When manganese selenide (MnSe) [P6₃/mmc] (P = 4 GPa) is calculated with r²SCAN (remark: not the ground state; doubtful: it relaxed to a cell whose proportions differ from the given one's by over 8%), the average DOS within approximately ±0.2 eV of the Fermi level is 0.148 states/eV per atom, the spin polarization around the Fermi energy is 3.20 % and the maximum local spin moment is 4.464 Bohr magnetons.
We ran PBE on Ge₅C₃ [Pm] and found that its average DOS within approximately ±0.2 eV of the Fermi level is 0.107 states/eV per atom.
When NiCu [I4₁/amd] is calculated with r²SCAN (remark: doubtful), the average DOS within approximately ±0.2 eV of the Fermi level is 1.101 states/eV per atom.
When MnFePt₃Ni₃ [P4̄m2] ((001)-plane biaxial strain: -1.5%) is calculated with PBE, the average DOS within approximately ±0.2 eV of the Fermi level is 0.663 states/eV per atom, the spin polarization around the Fermi energy is -28.08 %, the maximum local spin moment is 3.607 Bohr magnetons, the strain energy is 5.295 meV per atom and the ⟨σ_∥⟩ (tension positive) is -4.317 GPa.
We ran PBE on PbSn [R3̄m] (+3% biaxial strain parallel to (101̄0), zero out-of-plane strain) and found that its average DOS within approximately ±0.2 eV of the Fermi level is 0.574 states/eV per atom, its ⟨v_F⟩ is 11.95 10⁵ m/s and its ⟨σ_∥⟩ (tension positive) is 2.165 GPa.
We ran r²SCAN on TaNbN [Cm] and found that its average DOS within approximately ±0.2 eV of the Fermi level is 0.345 states/eV per atom.
We ran LAK on hexagonal vanadium diboride and found that its average DOS within approximately ±0.2 eV of the Fermi level is 0.388 states/eV per atom and its ⟨v_F⟩ is 5.076 10⁵ m/s.
We ran LDA on AgScBr₄ [R3̄m] and found that its average DOS within approximately ±0.2 eV of the Fermi level is 0.959 states/eV per atom.
When HfCoSi [F4̄3m] is calculated with WC, the average DOS within approximately ±0.2 eV of the Fermi level is 1.464 states/eV per atom, the ⟨v_F⟩ is 1.724 10⁵ m/s, the spin polarization around the Fermi energy is -23.55 % and the maximum local spin moment is 0.398 Bohr magnetons.
We ran LDA+SOC on WC-type VN [P-6m2] (remark: doubtful) and found that its average DOS within approximately ±0.2 eV of the Fermi level is 0.169 states/eV per atom.
When Mn₃Fe₃Sn₂ [P6̄m2] is calculated with vdW-DF-C09, the average DOS within approximately ±0.2 eV of the Fermi level is 0.789 states/eV per atom, the spin polarization around the Fermi energy is 28.76 % and the maximum local spin moment is 1.940 Bohr magnetons.
When HfZrNi2Si4 [Pm] is calculated with PBE, the average DOS within approximately ±0.2 eV of the Fermi level is 0.279 states/eV per atom.
When Zr₃Cd [Pm3̄m] is calculated with r²SCAN, the average DOS within approximately ±0.2 eV of the Fermi level is 0.864 states/eV per atom and the ⟨v_F⟩ is 2.833 10⁵ m/s.
We ran LDA on tungsten (W) [Fm3̄m] and found that its average DOS within approximately ±0.2 eV of the Fermi level is 1.250 states/eV per atom and its ⟨v_F⟩ is 5.079 10⁵ m/s.
When Ru₆Ge₂Si [P6̄] is calculated with LDA, the average DOS within approximately ±0.2 eV of the Fermi level is 0.814 states/eV per atom.
We ran PBEsol on half-Heusler AuMnSb (remark: not the ground state) and found that its average DOS within approximately ±0.2 eV of the Fermi level is 0.460 states/eV per atom, its ⟨v_F⟩ is 4.611 10⁵ m/s, its spin polarization around the Fermi energy is -32.37 % and its maximum local spin moment is 4.212 Bohr magnetons. Experiment gives it an ordered moment of 4.2 μB (for Mn).
When PdFe [P4/mmm] (on the lattice of NiFe) is calculated with PBE, the average DOS within approximately ±0.2 eV of the Fermi level is 0.538 states/eV per atom, the ⟨v_F⟩ is 5.388 10⁵ m/s, the spin polarization around the Fermi energy is -34.21 % and the maximum local spin moment is 2.661 Bohr magnetons. In experiments on unstrained PdFe (alloy, Fm-3m), the ordered moment is 2.95 μB (for Fe, neutron diffuse scattering).
When Ru2NiGe2Si [P3m1] (at 6 GPa) is calculated with PBEsol, the average DOS within approximately ±0.2 eV of the Fermi level is 0.960 states/eV per atom.
When MgSbBiS [P4/nmm] (P = 3 GPa) is calculated with PBEsol, the average DOS within approximately ±0.2 eV of the Fermi level is 0.125 states/eV per atom.
We ran PBE on PdNiGeSi [Pm] ((001)-plane biaxial strain: +4.5%) and found that its average DOS within approximately ±0.2 eV of the Fermi level is 0.264 states/eV per atom, its strain energy is 31.75 meV per atom and its ⟨σ_∥⟩ (tension positive) is 6.962 GPa.
When ZrTa₄C₅ [C2/m] ((001)-plane biaxial strain: +2.4%) is calculated with PBE, the average DOS within approximately ±0.2 eV of the Fermi level is 0.308 states/eV per atom, the strain energy is 26.10 meV per atom and the ⟨σ_∥⟩ (tension positive) is 14.45 GPa.
We ran r²SCAN on VW₂CN₂ [Cm] and found that its average DOS within approximately ±0.2 eV of the Fermi level is 0.326 states/eV per atom.
When barium iron niobate (Ba₂FeNbO₆) [Pmm2] is calculated with PBE, the average DOS within approximately ±0.2 eV of the Fermi level is 0.234 states/eV per atom, the spin polarization around the Fermi energy is -55.38 % and the maximum local spin moment is 3.575 Bohr magnetons.
We ran SCAN on HfRuNiSi₂ [I4̄m2] and found that its average DOS within approximately ±0.2 eV of the Fermi level is 0.418 states/eV per atom.